InNbO4 (indium orthoniobate) in P2/c, P = 2 GPa / DFT (r2SCAN) / volume: 12.0 Å³/atom; vs measured: InNbO4 (P2/c) at ambient pressure: volume 11.96 Å³/atom (diffraction)
Cu3TaS4 (copper tantalum sulfide) in P-43m / optB88-vdW / volume: 19.4 Å³/atom
ordered Sn0.25Si0.75 in R-3m / HSE12s / volume: 23.4 Å³/atom
AlIn2Sb3 in Cm / SOGGA / volume: 32.4 Å³/atom
rock salt indium monophosphide in Fm-3m, (110) in-plane biaxial strain of -0.5% / hybrid DFT (HSE06) / volume: 20.5 Å³/atom; vs measured: unstrained InP (F-43m): volume 25.03 Å³/atom (diffraction)
TiSn4S4Se6 in P3m1, P = 4 GPa / r2SCAN+D3(BJ) / volume: 22.0 Å³/atom
BaP in P-62m / PET-MAD-S 1.6 (machine-learned potential) / volume: 33.1 Å³/atom
Bi2ScSbS6 in P1, uniaxial strain ε = -2.4% along [001] / DFT (PBEsol) / volume: 25.2 Å³/atom
Cd7Se3Te4 in R3m / PET-MAD-S 1.6 (machine-learned potential) / volume: 32.4 Å³/atom
Y4Se3OF4 in I4mm / DFT (PBEsol) / volume: 17.0 Å³/atom
Ga3InPSb2As in Pmm2, uniaxial strain ε = -1% along [001] / DFT (PBEsol) / volume: 26.1 Å³/atom
Pt3SnZrSe10 in P3m1 / optB88-vdW / volume: 23.9 Å³/atom
CaGeTeSe in P2/m / WC / volume: 26.4 Å³/atom
SnHf2O6 in P-31m / SevenNet-l3i5 (machine-learned potential) / volume: 12.4 Å³/atom
NbScCa2O6 in Fm-3m / DFT (r2SCAN) / volume: 12.8 Å³/atom
Al3Cu3NbTa in P4mm, (001) in-plane biaxial strain of -3% / DFT (PBEsol) / volume: 14.1 Å³/atom
In2YRbF6 in R3, P = 3 GPa / PET-OMat-S (machine-learned potential) / volume: 19.2 Å³/atom
CuPt3 in P4/mmm / DFT (r2SCAN) / volume: 14.4 Å³/atom
Li2PbF6 (lithium hexafluoroplumbate(IV)) in P-31m / DFT (r2SCAN) / volume: 11.2 Å³/atom
Ba3WO6 (tribarium tungstate) in R-3 / hybrid DFT (HSE06) / volume: 18.4 Å³/atom
SnSrK2S4 in I-42m, (001) in-plane biaxial strain of -3% / DFT (r2SCAN) / volume: 25.7 Å³/atom
AgCrSe4 in P2/m / DFT (r2SCAN) / volume: 22.6 Å³/atom
PdHfGe in F-43m / DFT (r2SCAN) / volume: 18.8 Å³/atom
Sr2CaInO in P4/mmm / WC / volume: 25.6 Å³/atom